Crystal; Symmetry; Case; Functional; Remark; Result; experiment
AlY2InN4; P3m1, no. 156; P3m1 ordered phase, 20% dissimilar pairs; PBEsol; -; energy relative to the P3m1 order with 40% unlike pairs -4.094 meV/atom; -
cubic lead zirconate; -; input space group Pmmm, No. 47; MACE-MPA-0 (machine-learned potential); -; volume 14.9 Å³/atom; PbZrO3 (Pbam): volume = 14.27 Å³/atom (100 K, diffraction)
NbHfC2; P4/mmm, no. 123; +1.6% biaxial (100) strain at constant perpendicular cell length; PBE; -; lowest optical phonon at the zone centre (negative if imaginary) 174.2 cm⁻¹; -
SnAgPtSb; Pmn21, no. 31; -; PBE; -; "density 10.40 g/cm³; mean distance to the nearest neighbour 2.775 Å; lattice constant a 3.537 Å; lattice constant b 8.730 Å; lattice constant c 5.618 Å; mean distance from the Pt site to its 10 nearest neighbours 2.989 Å"; -
HfTi2MoN4; P4/mmm; -; r2SCAN; -; density of states within about 0.2 eV of the Fermi level 0.472 states/eV per atom; -
YCs2AsSe; P-6m2, no. 187; (0001) in-plane biaxial strain of -1%; PBE0; doubtful: the step to a band edge, which was taken from another method's bands, may not hold here; computed band gap 1.18 eV; -
SiGe; P3m1; -; LDA; -; "shear modulus (Hill average) 57.71 GPa; Young's modulus (Hill average) 141.5 GPa; elastic constant C11 171.3 GPa; elastic constant C12 51.14 GPa; elastic constant C13 35.14 GPa"; -
heazlewoodite (nickel subsulfide); -; (11-20) in-plane biaxial strain of +1.2%; PBE; -; volume 13.7 Å³/atom; unstrained Ni3S2 (R32): volume = 13.50 Å³/atom (diffraction)
perovskite barium zirconium sulfide; Pnma, no. 62; (010) in-plane biaxial strain of +3%; PBEsol; -; "lattice constant a 7.295 Å; lattice constant b 9.764 Å; lattice constant c 7.158 Å; density 4.231 g/cm³; mean distance to the nearest neighbour 2.670 Å; shortest distance from Ba to its first shell of neighbours 3.180 Å"; BaZrS3 (distorted perovskite (GdFeO3 type), Pnma): a = 7.056, b = 9.962, c = 6.996 Å (single crystal, 100 K, Pnma setting, single-crystal X-ray diffraction, on the paper's own axes)
BST50 (BaSrTi2O6); Pm, no. 6; +3% uniaxial deformation along [100], cell otherwise fixed; LDA+U; -; computed smallest direct gap 2.932 eV; BaSrTi2O6 (alloy, Pm-3m): smallest direct gap = 3.96 eV (film, optical transmittance)
MgZnO2; Cmmm; -; r2SCAN; -; "density 4.092 g/cm³; mean distance to the nearest neighbour 1.946 Å; lattice constant a 7.766 Å; lattice constant b 7.781 Å; lattice constant c 3.269 Å; mean distance from the Mg site to its 4 nearest neighbours 1.965 Å"; -
V2CSi; R-3m, no. 166; (0001) in-plane biaxial strain of +2.25%; PBEsol; -; "lattice constant a 2.936 Å; lattice constant c 18.68 Å; density 5.072 g/cm³; mean distance to the nearest neighbour 2.170 Å; shortest distance from Si to its first shell of neighbours 2.646 Å; longest distance from Si to its first shell of neighbours 2.936 Å"; -
AlGa4BN6; P3m1, no. 156; -; mBJ; -; computed band gap 3.44 eV; -
In4PSb3; Pmm2; +1.2% uniaxial strain along [001]; PBEsol; -; "lattice constant a 4.483 Å; lattice constant b 8.988 Å; lattice constant c 6.404 Å; density 5.505 g/cm³; mean distance to the nearest neighbour 2.693 Å; shortest distance from Sb to its first shell of neighbours 2.795 Å"; -
ordered Si0.5Ge0.5O2; I41md, no. 109; under uniaxial strain of -1% in the [001] direction; PET-MAD-S 1.6 (machine-learned potential); -; "energy relative to the unstrained cell 1.438 meV/atom; uniaxial stress, positive in tension -5.459 GPa"; -
W2NbTaSe8; P-6m2, no. 187; -; PBE+D3(BJ); -; "density of states within about 0.4 eV of the Fermi level 0.376 states/eV per atom; shear modulus (Hill average) 35.57 GPa; Young's modulus (Hill average) 87.71 GPa; elastic constant C11 174.3 GPa; elastic constant C12 45.74 GPa; elastic constant C13 10.07 GPa"; -
Ga3AlO6; Cm; at 5 GPa; HSE06@PBE; -; computed band gap 4.40 eV; Al0.5Ga1.5O3 (alloy, monoclinic beta, C2/m): band gap = 5.15 eV (film, XPS energy loss onset)
AlBN2; R3m, no. 160; (0001) in-plane biaxial strain of -2%; PBEsol; -; strain normal to the (0001) plane 0.599 %; -
PdRb2Te2; Immm, no. 71; -; LDA; -; longest distance from Pd to its first shell of neighbours 2.610 Å; -
Hf3GeO8; Pmm2, no. 25; in the unit cell of Hf3SnO8; PBE; -; mean electron effective mass 0.45 m_e; -
bct tin; I4/mmm, no. 139; -; PW91; doubtful: it includes the strain energy of another functional's geometry; energy relative to the β-tin structure 25.98 meV/atom; -
Nb5TaN6; C2/m, no. 12; -; LDA; -; mean distance from the Nb site to its 6 nearest neighbours 2.212 Å; -
titanium orthosilicate (TiSiO4); C2, no. 5; +2% biaxial (001) strain at constant perpendicular cell length; PBEsol; doubtful; "hole mass (harmonic mean over directions) 1.769 m_e; energy relative to the unstrained cell 12.80 meV/atom"; -
TaScCa2O6; P4/mmm, no. 123; -; PBEsol; -; volume 12.8 Å³/atom; -